Within HSE03, Y$_6$BS$_5$ (C2/m, #12) is found to have a DOS within ~0.4 eV of E$_F$ of 0.292 states/eV per atom. BaCaAg2S2F2 (P4mm) was studied in hybrid DFT (HSE06), where its unit-cell parameter a equals 4.098 Å, its c-axis length equals 9.161 Å, its volumetric mass density equals 5.344 g/cm^3, its average nearest-neighbor distance ⟨d$_{NN}$⟩ equals 2.549 Å and its average distance between S and its 4 nearest neighbours equals 2.678 Å. A neutral Y-on-Nb antisite in YNbAsO (P4/nmm) (32-atom cell, from the pure elements) was studied in AM05 (remark: doubtful: it includes the strain energy of another functional's geometry), where its E$_f$ equals 0.47 eV. Within DFT (PBEsol), LuAlH5F (I4mm) is found to have a volume of 13.6 Å³/atom. V$_\text{Ti}$ (q = 0) in ordered TiTa$_{0.5}$Nb$_{0.5}$C$_2$ (R$\bar{3}$m, #166) (supercell size: 32 atoms, reference: pure elements) was studied in PET-MAD-S 1.6 (machine-learned potential), where its E$_f$ equals 6.84 eV. A (11$\bar{2}$0) slab of RhMg$_2$Sr (R3m, #160) (11.5 Å thick film) was studied in PET-MAD-S 1.6 (machine-learned potential), where its surface energy σ equals 0.80 J m⁻². Si$_\text{Sn}$ in ilmenite-type SnCdO$_3$ (substitution level 1/8) was studied in DFT (PBEsol), where its substitution energy equals -2.53 eV. Experiment gives Ni3C (R-3c) a formation enthalpy of 9.2 kcal/mol (298 K). Ni$_3$C (P6$_3$22, #182) was studied in PET-OMat-S (machine-learned potential), where its ΔH$_f$ equals 0.03 eV atom⁻¹. Within hybrid DFT (HSE06), a (001) slab of Bi$_2$HgSn$_2$ (P$\bar{1}$, #2) (23.0 Å thick film) (remark: doubtful) is found to have a DOS within ~0.2 eV of E$_F$ of 0.442 states/eV per atom. Al$_2$In$_4$N$_5$As (Cm, #8) was studied in hybrid DFT (HSE06), where its DOS within ~0.4 eV of E$_F$ equals 0.053 states/eV per atom. Within MACE-MPA-0 (machine-learned potential), InPdCa$_4$ (C2/c, #15) is found to have a ΔH$_f$ of -0.45 eV atom⁻¹. A (100) slab of Pd$_2$La$_2$Te (P4/mbm, #127) (11.7 Å thick film) was studied in mBEEF (remark: doubtful: it includes the strain energy of another functional's geometry), where its surface energy σ equals 0.88 J m⁻². Within DFT (r2SCAN), Zr$_\text{Se}$ (q = 0) (4-fold site) in Zr$_4$ScSe$_8$ (R$\bar{3}$m, #166) (supercell size: 26 atoms, reference: pure elements) is found to have an E$_f$ of 3.87 eV. Within DFT (PBEsol), IrBa$_2$O$_4$ (I4/mmm, #139) is found to have a DOS within ~0.2 eV of E$_F$ of 0.512 states/eV per atom. A neutral Ti-on-Hf antisite in HfTiAl4 (F-43m) (48-atom cell, from the pure elements) was studied in AM05 (remark: doubtful: it includes the strain energy of another functional's geometry), where its E$_f$ equals 0.38 eV. Cu (Fm-3m) was studied in HSE12s, where its DOS within ~0.4 eV of E$_F$ equals 0.224 states/eV per atom. When MnMoO4 (C2/m) is measured, the formation enthalpy is -284.8 kcal/mol, or -2.058 eV/atom (298 K, solution calorimetry). alpha-MnMoO4 (C2/m) was studied in DFT (r2SCAN) (remark: not the ground state), where its ΔH$_f$ equals -2.14 eV atom⁻¹. Hg$_\text{Zn}$ (site 1 of 3) in Zn$_4$Ag$_3$PdSr$_2$ (P$\bar{4}$m2, #115) (25% Hg substitution) was studied in TM, where its DOS within ~0.4 eV of E$_F$ equals 0.474 states/eV per atom. In$_\text{Mo}$ (site 1 of 2) in beta′-MoO$_3$ (substitution level 1/8) was studied in AM05 (remark: doubtful), where its total spin magnetic moment of the cell equals 2.995 Bohr magnetons. Within hybrid DFT (HSE06), ReLiNaI$_6$ (P312, #149) (remark: not the ground state) is found to have a calculated electronic band gap of 2.25 eV. In experiments on HgBr2 (Cmc21), the volume is 32.73 Å³/atom (diffraction). HgBr$_2$ (P$\bar{3}$m1, #164) was studied in r2SCAN+D3(BJ), where its volume equals 29.7 Å³/atom. Within HISS, CrGe$_2$F$_6$ (P$\bar{1}$, #2) is found to have a maximum local spin moment of 3.371 Bohr magnetons. Within PET-OMat-S (machine-learned potential), a (001) slab of ZnSc$_2$N (Cmcm, #63) (4.4 Å thick film) is found to have a surface energy σ of 1.15 J m⁻². Al$_2$Ti$_8$CN$_3$O$_2$ (Cm, #8) was studied in DFT (PBEsol), where its ΔH$_f$ equals -1.69 eV atom⁻¹. Ir$_3$RuSc$_4$ (I4/mmm, #139) was studied in r2SCAN+SOC, where its DOS within ~0.4 eV of E$_F$ equals 0.285 states/eV per atom. Within DFT (PBEsol), Ag$_4$PtTi$_7$ (C2/m, #12) (remark: doubtful: the cell and its end members may not have kept one structure) is found to have an E$_{mix}$ (ref. Pt$_2$Ag and Ti$_2$Ag, both Cmmm) of -152.2 meV atom⁻¹. A neutral Pd vacancy (next to 12 Pd) in Pd7Ni (Fm-3m) (32-atom cell, Ni-rich) was studied in DFT (PBEsol), where its E$_f$ equals 1.42 eV. LaAu2ZnAl2 (C2/m) was studied in GAM, where its DOS within ~0.4 eV of E$_F$ equals 0.546 states/eV per atom. A neutral Au vacancy in AuAg7 (Fm-3m) (32-atom cell, Au-rich) was studied in mBEEF (remark: doubtful: it includes the strain energy of another functional's geometry), where its E$_f$ equals 1.05 eV. Within r2SCAN+D3(BJ), N$_\text{i}$ (q = 0) in AlGa$_6$N$_7$ (Cm, #8) (calculated in a cell of 28 atoms) is found to have a total spin magnetic moment of the cell of 1 Bohr magnetons and a maximum local spin moment of 0.384 Bohr magnetons. Sn$_\text{Ta}$ (site 3 of 4) in VNb$_2$Ta$_4$C$_7$ (R3m, #160) (8.33% Sn substitution) was studied in hybrid DFT (HSE06), where its DOS within ~0.4 eV of E$_F$ equals 0.282 states/eV per atom. A (001) slab of AlAg$_3$ (C2/c, #15) (7.0 Å thick film) was studied in EAM (force field), where its surface energy σ equals 0.94 J m⁻².